formula; symmetry; system; expt.; method; remark; average volume per atom [Å³/atom]
WVO4; Cmmm; +1.2% uniaxial strain along [100]; -; WC; -; 10.6
TaAl2; P6_222; at 8 GPa; -; AM05; -; 15.6
ordered Zr0.5Ti0.5Si2; Pmmn; +2% biaxial strain in the (010) plane; -; SevenNet-0 (machine-learned potential); -; 16.0
ordered Hf0.5Ti0.5N; P4/mmm; -; -; r2SCAN meta-GGA; -; 10.6
3R-calcium disilicide; R-3m; +1.2% biaxial strain in the (0001) plane; unstrained CaSi2 (P-3m1): volume = 22.25 Å³/atom (diffraction); PET-OMat-S (machine-learned potential); -; 23.1
Ag5CuSn2; Pmm2; -4.5% uniaxial strain along [100]; -; DFT (PBEsol); -; 17.4
lanthanum lutetium oxide (LaLuO3); P3m1; -; -; SevenNet-0 (machine-learned potential); -; 14.8
SnC2; P-3m1; -; -; DFT (PBEsol); -; 12.9
Sn2C3Si3; Cm; -; -; PET-OMat-S (machine-learned potential); -; 15.5
Sr3ReH7; P6_3/mmc; -3% uniaxial strain along [0001]; -; DFT (PBEsol); -; 14.8
ordered Sc0.5In0.5N; P3m1; +0.75% biaxial strain in the (0001) plane; -; DFT (PBEsol); -; 14.8
rock-salt germanium carbide; Fm-3m; +3% biaxial strain in the (001) plane; -; DFT-LDA; -; 10.6
Li2CdPb; Fm-3m; -; volume = 18.71 Å³/atom (diffraction); DFT (PBEsol); -; 19.1
MgCrO2; P4/mmm; -; -; MACE-MPA-0 (machine-learned potential); not the ground state; 11.5
CdSiN2; P-6m2; -; -; r2SCAN meta-GGA; -; 12.7
cubic perovskite cesium cadmium fluoride; -; +3% biaxial strain in the (111) plane; -; PET-OMat-S (machine-learned potential); -; 19.6